Simulation summary

compound & symmetry & case & method & remark & result & measured \\
\hline
MnNiSn & F4̄3m & - & r2SCAN+rVV10 & - & cell volume per atom 16.9 Å³ per atom & - \\
ordered HgS₀.₆Se₀.₄(100) slab & C2 & 18.9 Å film & HISS+SOC & - & computed bandgap energy 1.32 eV & - \\
Zr₂V₃Cr & R3̄m & Nb on the vanadium site, 1 in 12 & mBEEF & - & D(E) averaged from about 0.4 eV below to about 0.4 eV above EF 1.343 states/eV per atom & - \\
V8W5 & R-3m & neutral W vacancy (15-fold site), 52-atom cell & v2-sregTM & - & D(E) averaged from about 0.4 eV below to about 0.4 eV above EF 0.976 states/eV per atom & - \\
MgZn₂S₂Te & Imm2 & - & r2SCAN meta-GGA & - & cell volume per atom 23.5 Å³ per atom & - \\
Mg5Bi & P-62m & (10-10) surface, 19.2 Å film & PET-OMat-S (machine-learned potential) & - & γ_surf 0.60 J m-2 & - \\
alpha-rubidium azide & - & Na on the Rb site, 1 in 8 & r2SCAN meta-GGA & - & ΔE_sub 0.62 eV & - \\
ordered Hf₀.₇₅Zr₀.₂₅C & Pm3̄m & - & r2SCAN+SOC & - & D(E) averaged from about 0.4 eV below to about 0.4 eV above EF 0.122 states/eV per atom & - \\
hP6-tungsten diboride & - & - & r2SCAN meta-GGA & - & D(E) averaged from about 0.2 eV below to about 0.2 eV above EF 0.115 states/eV per atom & - \\
potassium metathioborate & R3̄c & Na on the K site, 1 in 6 & PET-OMAD-S (machine-learned potential) & - & ΔE_sub 0.47 eV & - \\
MgLa₂SnO₆(112̄0) slab & R3̄ & 11.4 Å film & HSE06 hybrid DFT & - & mean nearest-neighbour (NN) spacing 2.085 Å; film thickness measured between the outermost atomic centers 10.62 Å; closest atom–atom distance 1.983 Å & - \\
NiCu₅Al₆ & Cmmm & neutral missing Al atom (next to 6 Al, 6 Cu and 2 Ni), 36-atom cell & N12 & - & D(E) averaged from about 0.4 eV below to about 0.4 eV above EF 0.211 states/eV per atom & - \\
NpOSe(100) slab & P4/nmm & 7.6 Å film & SevenNet-0 (machine-learned potential) & - & γ_surf 0.93 J m-2 & - \\
BiNO4 & Aem2 & - & SG4 & - & computed min. direct gap 2.905 eV & - \\
Ta₂Pd(100) slab & P4/nmm & 8.2 Å film & DFT (PBEsol) & - & γ_surf 2.82 J m-2 & - \\
Nb₃S & Pm3̄n & - & DFT (PBEsol) & - & D(E) averaged from about 0.4 eV below to about 0.4 eV above EF 0.553 states/eV per atom & - \\
Hf₃Pt₂PdZnIn₂ & - & (010)-oriented slab, about 13 Å thick ({10-10} on the underlying hexagonal axes), with Al for the outermost In & vdW-DF-cx & - & D(E) averaged from about 0.2 eV below to about 0.2 eV above EF 0.654 states/eV per atom & - \\
Ag6Cu & R-3 & - & EAM (force field) & - & G_VRH 33.76 GPa; polycrystalline Young's modulus (Hill) 92.14 GPa; C11 171.5 GPa; C12 90.48 GPa; C13 78.45 GPa; C33 182.1 GPa & - \\
Y₆Ga₂Se₉S₃ & P1 & - & DFT (PBEsol) & doubtful & average electron effective mass 0.51 mₑ & - \\
Ag₄TeO₄S & P2₁3 & Cu on the Ag site (3-fold site), 1 in 16 & vdW-DF2 & - & computed widest band gap in the vicinity of the Fermi level 0.537 eV; computed electronic gap between occupied and empty levels 0.537 eV & - \\
MgRh₂PtB & P4/mmm & neutral antisite Rh on the Mg sublattice, 30-atom cell, from the pure elements & DFT (PBEsol) & - & defect formation enthalpy ΔHf 3.28 eV & - \\
NiO2 & P63mc & sheet, 1 layer & HSEsol & - & ionization potential 9.89 eV & - \\
Sc3Ir2Co & P-3m1 & (10-10) surface, 11.6 Å film & SOGGA & - & magnetic moment 0.04 μB/atom & - \\
MoCoNi₂(001) slab & Cmcm & 4.1 Å film & r2SCAN meta-GGA & - & vacuum work function 5.17 eV & - \\
HfCuAl₅ & P4/mmm & Zn on the Cu site, 1 in 4 & r2SCAN meta-GGA & - & ΔE_sub 1.14 eV & - \\
Ca₃Au₄Zn₂In₂ & P3̄m1 & neutral interstitial Au, 33-atom cell & N12 & - & D(E) averaged from about 0.4 eV below to about 0.4 eV above EF 0.441 states/eV per atom & - \\
CaTaN₂ & R3̄m & - & DFT-LDA & - & D(E) averaged from about 0.2 eV below to about 0.2 eV above EF 0.334 states/eV per atom; avg. Fermi velocity vF 5.765 10⁵ m/s & - \\
D022 NbPd3 & I4/mmm & Au substituting for Pd (site 1 of 2), 1 in 27 & DFT (PBEsol) & - & D(E) averaged from about 0.4 eV below to about 0.4 eV above EF 0.503 states/eV per atom & - \\
MnCoGe & P31m & - & r2SCAN meta-GGA & doubtful: it relaxed to a cell whose proportions differ from the given one's by over 8% & D(E) averaged from about 0.4 eV below to about 0.4 eV above EF 0.342 states/eV per atom; spin polarization around the Fermi energy -4.11 %; maximum site-projected spin moment 3.638 μB & MnCoGe (hexagonal Ni2In-type, P63/mmc): ordered moment 2.4 μB (for Mn, NMR) \\
stannite-type copper cadmium tin selenide & - & Mn on the Sn site, 1 in 4 & TM & - & net μ_spin per cell 3.026 μB; maximum site-projected spin moment 3.894 μB & - \\
Pd2AgCu3 & - & (101) film, about 8 Å thick ({310} on the underlying cubic axes), with Ni for the outermost Cu & DFT (PBEsol) & - & D(E) averaged from about 0.2 eV below to about 0.2 eV above EF 0.780 states/eV per atom; spin polarization around the Fermi energy -49.94 %; maximum site-projected spin moment 0.734 μB & - \\
Ca₂SrFeO₆ & I4/m & - & DFT (PBEsol) & doubtful: the run may have ended in a false, metastable or unconverged electronic or spin state & magnetic moment 0.26 μB/atom & - \\